barium tin telluride (BaSnTe2) (R-3m, no. 166) was studied in DFT-PBEsol, where its calculated band gap equals 1.2 eV.
Within DFT-PBE, BaSnO2S (P4/mmm, no. 123) is found to have a volume of 19 Å³/atom.
HfNiGe (F-43m) (+1% biaxial strain in the (001) plane) was studied in MACE-MPA-0+D3(BJ) (machine-learned potential), where its lowest optical phonon at the zone centre (negative if imaginary) equals 181.1 cm⁻¹.
Sr2SbTaO6 (I4/m, no. 87) was studied in HSE06@PBE, where its calculated smallest direct gap equals 2.979 eV.
Within DFT-PBE, TaSi5Ge6 (P-4m2, no. 115) (remark: doubtful: it includes the strain energy of another functional's geometry) is found to have a formation energy of 0.3 eV/atom.
CsO3Cl (R3m, no. 160) was studied in DFT-PBE (remark: doubtful), where its lattice constant c equals 8.884 Å. As measured, it has a = 6.424, c = 8.254 Å (298 K, diffraction).
CaMnSSe (R3m, no. 160) was studied in PET-OMat-S (machine-learned potential) (remark: not the ground state), where its bulk modulus equals 61 GPa.
Ca2FeGe2O7 (P-421m, no. 113) was studied in DFT-r2SCAN, where its magnetic moment equals 0.0 μB/atom.
PbSi4C3Ge2 (R3m, no. 160) (P = 4 GPa) was studied in r2SCAN+rVV10, where its lattice constant a equals 3.126 Å, its lattice constant c equals 51.62 Å, its density equals 5.712 g/cm³, its mean distance to the nearest neighbour equals 2.074 Å, its shortest distance from Pb to its first shell of neighbours equals 2.376 Å and its longest distance from Pb to its first shell of neighbours equals 2.376 Å.
BaSnTi2O6 (P4/mmm) was studied in DFT-PBEsol, where its formation energy equals -2.8 eV/atom.
barium zirconium lead oxide (Ba2ZrPbO6) (Fm-3m, no. 225) (-2% biaxial strain parallel to (001)) was studied in PBE+rVV10L (remark: doubtful), where its hole mass (harmonic mean over directions) equals 1.208 m_e.
Within DFT-r2SCAN, ordered Zr0.5Ti0.5O2 (P21/m, no. 11) (P = 9 GPa) is found to have a longest distance from Ti to its first shell of neighbours of 2.017 Å and a change in volume of -9.685 %.
Cd4TeSeS2 (Cm) was studied in MS2, where its electron effective mass equals 0.11 m_e.
Co2Pd4Ge2Si (Pm, no. 6) was studied in DFT-PBE, where its formation energy equals -0.4 eV/atom.
antiperovskite Ti3AlN (+1.5% biaxial strain parallel to (001)) was studied in DFT-PBE, where its volume equals 14 Å³/atom.
Within r2SCAN+D3(BJ), hafnium molybdenum sulfide (HfMoS4) (Cm, no. 8) is found to have a calculated band gap of 0.0 eV.
Within DFT-PBEsol, LiAsCr4O8 (I-4m2, no. 119) ((001)-plane biaxial strain: +1%, cell clamped out of plane) is found to have a largest spin moment on one atom of 2.264 μB, an energy relative to the unstrained cell of 2.150 meV/atom and a mean in-plane stress, positive in tension of 3.430 GPa.
Li2TaSbO6 (R3, no. 146) was studied in DFT-PBEsol, where its elastic constant C13 equals 97.57 GPa, its elastic constant C33 equals 289.1 GPa, its elastic constant C44 equals 124.1 GPa, its Poisson's ratio (Hill average) equals 0.206, its longitudinal speed of sound in a polycrystal equals 6.565 km/s and its transverse speed of sound in a polycrystal equals 3.997 km/s.
tantalum tungsten silicide (TaWSi4) (C2/m, no. 12) (+1.5% axial strain in the [100] direction) was studied in DFT-PBE, where its volume equals 14 Å³/atom.
Fe5B2Si (I4/mcm) (-2.4% biaxial strain in the (001) plane) was studied in DFT-PBE, where its density of states within about 0.4 eV of the Fermi level equals 0.832 states/eV per atom, its spin polarisation near the Fermi level equals -40.39 %, its largest spin moment on one atom equals 1.947 μB and its mean in-plane stress, positive in tension equals -8.291 GPa.
Within PBE+D3(BJ), SnGeF8 (C2/m) is found to have a calculated band gap of 3.4 eV.
ordered InP0.5Sb0.5 (R3m, no. 160) was studied in PBE+D3(BJ) (remark: doubtful), where its density of states within about 0.2 eV of the Fermi level equals 0.046 states/eV per atom.
Pb2ZrSnO6 (P4mm) was studied in DFT-PBEsol, where its density equals 8.505 g/cm³, its mean distance to the nearest neighbour equals 2.138 Å, its lattice constant a equals 5.795 Å, its lattice constant c equals 4.187 Å and its mean distance from the Sn site to its 5 nearest neighbours equals 2.044 Å.
Within vdW-DF-cx, Mg2CdZn3O6 (Cm) is found to have a calculated smallest direct gap of 1.197 eV.
Within rigid-ion Morse (force field), ordered Sn0.5Ge0.5O2 (Cmmm, no. 65) ([010]–[001] shear strain: +1.5%) is found to have an energy relative to the unstrained cell of 0.666 meV/atom and a shear stress of 1.339 GPa.
Zr2Mo2C3Si (P63mc, no. 186) (-0.75% axial strain in the [1-100] direction) was studied in DFT-r2SCAN, where its volume equals 13 Å³/atom.
Within DFT-r2SCAN, ordered Zr0.25Ti0.75O2 (C2/m, no. 12) is found to have a calculated band gap of 2.5 eV.
Within PET-OMat-S (machine-learned potential), Cs4GaVAs4 (I222) (-1.2% biaxial strain in the (010) plane) is found to have an energy relative to the unstrained cell of 1.083 meV/atom and a mean in-plane stress, positive in tension of -0.397 GPa.
ordered GaTe0.5Se0.5 (P3m1, no. 156) (+1.6% biaxial strain parallel to (0001)) was studied in MACE-MPA-0+D3(BJ) (machine-learned potential) (remark: without LO-TO splitting), where its highest zone-center phonon equals 264 cm-1.
In4GaAlN6 (P3m1) was studied in RPBE, where its calculated smallest direct gap equals 0.356 eV.
Within DFT (LDA), Ba2InSbSe5 (Cmc21, no. 36) is found to have a hole mass (harmonic mean over directions) of 0.529 m_e.
Within PBE+D3, InAlPSb (Pmm2, no. 25) is found to have a volume of 28 Å³/atom.